the Bi-Pb compound Bi3Pb [Cm] was studied in WC (remark: doubtful), where its average Fermi velocity equals 7.538 10⁵ m/s.
Within GGA-PBE, the magnesium manganese phosphide MgMn6P4 [Amm2] is found to have a magnetic moment of 0.0 μB/atom.
Within LAK, HfZr2TiO8 [C2/m] is found to have a cell volume per atom of 12 A^3/atom.
As measured, unstrained SrTe (Fm-3m) has a smallest direct gap of 3.6 eV (optical spectroscopy). rock salt strontium telluride [Fm-3m] (+1.6% (001) biaxial strain) was studied in GW (G0W0@PBE), where its computed minimum direct band gap equals 3.538 eV.
B1 tantalum carbide was studied in LDA, where its density of states within about 0.2 eV of the Fermi energy equals 0.310 states/eV per atom and its average Fermi velocity equals 9.668 10⁵ m/s.
Ag3Cu3Sn2 [Pmm2] (-1% biaxial strain in the (001) plane) was studied in PET-OMat-S (machine-learned potential), where its cell volume per atom equals 17 A^3/atom.
Experimentally, SiC (P63mc) has a Debye temperature of 1300 K (4H, 300 K). Experimentally, SiC (phase not stated) has a transverse speed of sound of 7.5 km/s (ceramic, 298 K, hot-pressed). 4H-silicon carbide was studied in SevenNet-0 (machine-learned potential), where its vt (polycrystal) equals 6.214 km s⁻¹ and its Debye temperature derived from elastic moduli equals 938.4 K.
Cd2ZnSeTe2 [Imm2] was studied in GGA-PBE, where its me* equals 0.06 mₑ.
the titanium vanadium silicide TiV2Si6 [C222] was studied in PW91, where its cell volume per atom equals 13 A^3/atom.
the lutetium manganese oxide Lu4Mn3O10 [I4/mmm] was studied in r²SCAN, where its magnetic moment equals 0.8 μB/atom.
In the lab, SnTe (Fm-3m) shows a longitudinal speed of sound of 3250 m/s (ultrasonic pulse echo), a transverse speed of sound of 1838 m/s and a Debye temperature of 132 K (cubic). rock salt tin telluride [Fm-3m] was studied in SevenNet-0 (machine-learned potential), where its longitudinal sound velocity vl (polycrystalline) equals 3.620 km s⁻¹, its vt (polycrystal) equals 2.064 km s⁻¹ and its Debye temperature derived from elastic moduli equals 213.2 K.
Within GGA-PBEsol, InGaAlP3 [Imm2] is found to have a longitudinal sound velocity vl (polycrystalline) of 5.922 km s⁻¹, a vt (polycrystal) of 3.308 km s⁻¹ and a Debye temperature derived from elastic moduli of 392.1 K.
Within PBE+D3(BJ), the niobium molybdenum sulfide NbMo3S8 [Pmm2] (applied [100]–[001] shear of +4.5%) is found to have a density of states within about 0.4 eV of the Fermi energy of 0.243 states/eV per atom, an elastic strain energy of 8.876 meV atom⁻¹ and a shear stress of 3.641 GPa.
Within GGA-PBE, the iridium platinum silicide IrPtSi2 [Pmn21] is found to have a density of states within about 0.2 eV of the Fermi energy of 0.129 states/eV per atom.
Cu2GeO2 [C2/c] was studied in GGA-PBE, where its bulk modulus equals 58 GPa.
Within r²SCAN, Co4GeSi3 [R3] (+1% (0001) biaxial strain) is found to have a cell volume per atom of 11 A^3/atom.
the Co-Ag-Cu compound CoAg2Cu [P2/m] was studied in GGA-PBEsol, where its magnetic moment equals 0.4 μB/atom.
Within GGA-PBE, NbSiC2 [P63mc] is found to have a cell volume per atom of 12 A^3/atom.
Within GGA-PBE, the gallium aluminum oxide GaAlO3 [Pm-3m] is found to have a density of states within about 0.2 eV of the Fermi energy of 0.456 states/eV per atom, a Voigt–Reuss–Hill shear modulus of 62.35 GPa, an E_VRH of 166.0 GPa, a c11 of 249.7 GPa, a c12 of 121.6 GPa and a c44 of 61.24 GPa.
Within LDA, Ti3TaSi2Ge2 [Pmmm] is found to have a formation energy of -0.5 eV per atom.
matlockite-type SrFBr [P4/nmm] (+3.6% shear strain between [001] and [110]) was studied in MACE-MPA-0 (machine-learned potential) (remark: doubtful: it relaxed to a cell whose proportions differ from the given one's by over 8%), where its elastic strain energy equals 1.928 meV atom⁻¹ and its shear stress equals 0.742 GPa.
the Ni-Au compound Ni7Au [P4/mmm] (-3% (001) biaxial strain) was studied in GGA-PBE, where its cell volume per atom equals 12 A^3/atom.
Experimentally, unstrained W0.50Ta0.50Se2 (alloy, CdCl2 type, R-3m) has a density of 8.999 g/cm³ (powder, X-ray density). the tantalum tungsten selenide TaWSe4 [P-3m1] (uniaxially strained by +1.6% along [1-100]) was studied in PBE+D3(BJ), where its a-axis length equals 3.390 Å, its lattice parameter c equals 25.38 Å, its density ρ equals 9.039 g cm⁻³, its average distance from each atom to its closest neighbor equals 2.565 Å, its shortest center-to-vertex distance in the W coordination polyhedron equals 2.549 Å and its longest W bond length in the first coordination shell equals 2.563 Å.
high quartz (silica) (uniaxially strained by +3% along [0001]) was studied in r²SCAN, where its mean ε_trans equals -1.238 %.